GGA-PBEsol gives tetragonal calcium silver zinc silicide CaAgZnSi2 (I-4m2, No. 119) a mean density of states in a window of roughly ±0.2 eV centred on E_F of 0.203 states/eV per atom, a Voigt–Reuss–Hill shear modulus of 49.25 GPa, an E_Hill of 123.7 GPa, an elastic stiffness constant C11 of 147.9 GPa, an elastic stiffness constant C12 of 37.01 GPa and an elastic stiffness constant C13 of 55.96 GPa.
HSE predicts that ε-Fe3Ge has a mean density of states in a window of roughly ±0.2 eV centred on E_F of 0.320 states/eV per atom, a spin polarisation of the electronic states near the Fermi level of -39.08 % and a largest atomic spin magnetic moment of 3.095 Bohr magnetons. When Fe3Ge (P63/mmc) is measured, the ordered moment is 2 μB (hexagonal kagome, Mn3Sn type, for Fe).
r²SCAN gives rhombohedral VZrCN (R3m, No. 160) (-1% uniaxial strain along [0001]) a mean density of states in a window of roughly ±0.2 eV centred on E_F of 0.445 states/eV per atom, a Fermi velocity averaged over the Fermi surface of 4.071 10⁵ m/s, an energy relative to the unstrained structure of 1.444 meV/atom and a tension-positive uniaxial stress of -4.253 GPa.
r2SCAN+rVV10 predicts that monoclinic CuMoSe3Te (Pm, No. 6) has a mean density of states in a window of roughly ±0.2 eV centred on E_F of 0.604 states/eV per atom.
r²SCAN gives monoclinic VSCl (C2/m, No. 12) (remark: doubtful: the average over energy may be far from the value at the Fermi level itself, and can even change the other way) a mean density of states in a window of roughly ±0.2 eV centred on E_F of 0.543 states/eV per atom.
r²SCAN gives orthorhombic ordered Sn0.6Ge0.4 (Imm2, No. 44) (-1% uniaxial strain along [001]) a mean density of states in a window of roughly ±0.2 eV centred on E_F of 0.055 states/eV per atom, an energy relative to the unstrained structure of 0.597 meV/atom and a tension-positive uniaxial stress of -0.581 GPa.
rMS-RPBEl gives tetragonal calcium copper oxide CaCuO2 (P4/mmm, No. 123) a mean density of states in a window of roughly ±0.2 eV centred on E_F of 0.176 states/eV per atom and a Fermi velocity averaged over the Fermi surface of 6.796 10⁵ m/s.
OFR2 gives tetragonal intermetallic MgIr2Ga2 (P4/mbm, No. 127) (at 1.5 GPa) a mean density of states in a window of roughly ±0.2 eV centred on E_F of 0.244 states/eV per atom.
GGA-PBEsol gives monoclinic intermetallic TiZnCd2In3 (C2/m, No. 12) a mean density of states in a window of roughly ±0.2 eV centred on E_F of 0.370 states/eV per atom.
PBEsol+SOC gives MoPt3 (Pm-3m) (+1.5% biaxial strain in the (001) plane, other dimensions held) a mean density of states in a window of roughly ±0.2 eV centred on E_F of 1.110 states/eV per atom, a largest atomic spin magnetic moment of 1.256 Bohr magnetons and a maximum on-site orbital magnetic moment (absolute value) of 0.035 Bohr magnetons.
r²SCAN predicts that hexagonal hafnium titanium antimonide HfTiSb (P-62m, No. 189) has a mean density of states in a window of roughly ±0.2 eV centred on E_F of 1.157 states/eV per atom.
r²SCAN predicts that tetragonal La2Ni2SnSiAs2 (P4mm, No. 99) has a mean density of states in a window of roughly ±0.2 eV centred on E_F of 0.568 states/eV per atom.
r²SCAN predicts that V5Se4 (I4/m) has a mean density of states in a window of roughly ±0.2 eV centred on E_F of 0.700 states/eV per atom.
MS-B86bl predicts that orthorhombic Cu2SiTe3 (Imm2, No. 44) has a mean density of states in a window of roughly ±0.2 eV centred on E_F of 0.118 states/eV per atom.
optB88-vdW predicts that orthorhombic intermetallic Ti2PtAl3 (Cmmm, No. 65) (+1.5% shear strain between [100] and [010]) has a mean density of states in a window of roughly ±0.2 eV centred on E_F of 0.674 states/eV per atom.
DFT-LDA gives hexagonal hafnium molybdenum nitride HfMoN2 (P-6m2, No. 187) (-2.25% biaxial strain in the (10-10) plane, other dimensions held) a mean density of states in a window of roughly ±0.2 eV centred on E_F of 0.354 states/eV per atom.
r²SCAN gives orthorhombic strontium copper oxide SrCuO2 (Cmcm, No. 63) (+2% uniaxial strain along [010]) a mean density of states in a window of roughly ±0.2 eV centred on E_F of 0.356 states/eV per atom, a spin polarisation of the electronic states near the Fermi level of -69.94 %, a largest atomic spin magnetic moment of 0.567 Bohr magnetons, an energy relative to the unstrained structure of 2.221 meV/atom and a tension-positive uniaxial stress of 2.672 GPa.
GGA-PBEsol predicts that orthorhombic InB4P4Sb (Imm2, No. 44) has a mean density of states in a window of roughly ±0.2 eV centred on E_F of 0.108 states/eV per atom.
GGA-PBEsol gives tetragonal tungsten iron boride W2FeB2 (P4/mbm, No. 127) a mean density of states in a window of roughly ±0.2 eV centred on E_F of 0.501 states/eV per atom, a spin polarisation of the electronic states near the Fermi level of -43.47 % and a largest atomic spin magnetic moment of 1.512 Bohr magnetons.
LAK predicts that hexagonal intermetallic Mg7Sn (P-6m2, No. 187) (remark: doubtful) has a mean density of states in a window of roughly ±0.2 eV centred on E_F of 0.431 states/eV per atom.
HSE06+D3(BJ) gives monoclinic titanium tritelluride (P2_1/m, No. 11) (+3% uniaxial strain along [100]) a mean density of states in a window of roughly ±0.2 eV centred on E_F of 0.234 states/eV per atom.
DFT-LDA gives monoclinic Bi4As3Se (Pm, No. 6) a mean density of states in a window of roughly ±0.2 eV centred on E_F of 0.399 states/eV per atom.
PBEsol+D3(BJ) gives cubic magnesium yttrium nitride Mg2Y6N (Fm-3m, No. 225) (-1.6% biaxial strain in the (001) plane) a mean density of states in a window of roughly ±0.2 eV centred on E_F of 1.157 states/eV per atom, an energy relative to the unstrained structure of 4.330 meV/atom and an average in-plane normal stress (+ tensile, − compressive) of -1.725 GPa.
r²SCAN gives monoclinic intermetallic Co4Cu5Ni (P2/m, No. 10) (+1.6% uniaxial strain along [100], other dimensions held) a mean density of states in a window of roughly ±0.2 eV centred on E_F of 0.652 states/eV per atom, a spin polarisation of the electronic states near the Fermi level of -54.81 %, a largest atomic spin magnetic moment of 1.940 Bohr magnetons, an energy relative to the unstrained structure of 2.213 meV/atom and a tension-positive uniaxial stress of 4.260 GPa.